Calculated properties

* CsTlPtCl3Br3 (R3m): DFT (PBE) V/N 33 Å³/atom
* Pt2Ge (P63/mmc, #194): LAK N(E) within ~0.2 eV of E_F 0.470 states/eV per atom
* GeZrO3 (Pm-3m): LAK V/N 14 Å³/atom
* Zn4S2SeTe (P3m1): DFT (PBE) lowest zone-center optical phonon frequency (negative if imaginary) 39.30 cm-1
* Ba3ZrTi2O9 (Cmmm, #65), -0.8% uniaxial strain along [100]: PW91 (remark: doubtful) hole eff. mass (directional harmonic avg.) 1.253 mₑ
* antifluorite disodium selenide, -1% uniaxial strain along [001]: DFT (PBE) V/N 27 Å³/atom [measured: unstrained Na2Se (Fm-3m): volume = 26.31 Å³/atom (diffraction)]
* PbZrO3 (I4/mcm): HSE06 hybrid DFT theoretical min. direct gap 3.347 eV
* cubic lanthanum aluminium oxide, +3% uniaxial strain along [110]: r²SCAN+D3(BJ) theoretical band gap 3.7 eV [measured: unstrained LaAlO3 (perovskite): band gap = 5.6 eV (d-state bandgap)]
* FeTaTe4 (P2/m): rev-vdW-DF2 enthalpy of formation -0.1 eV/atom
* FeSe (iron monoselenide) (Cmme, #67), +3% uniaxial strain along [010], other dimensions held: r²SCAN+rVV10 maximum site-projected spin moment 2.768 Bohr magnetons
* Sn4SSe2Te (Pm, #6), on the lattice of Ge4SSe2Te: rev-vdW-DF2 mean nearest-neighbour distance 2.710 Å, first-shell ⟨d⟩ at the Sn site 2.719 Å
* Mo6PtAl (P-4m2, #115), +3% uniaxial strain along [100], other dimensions held: DFT (PBE) N(E) within ~0.4 eV of E_F 0.768 states/eV per atom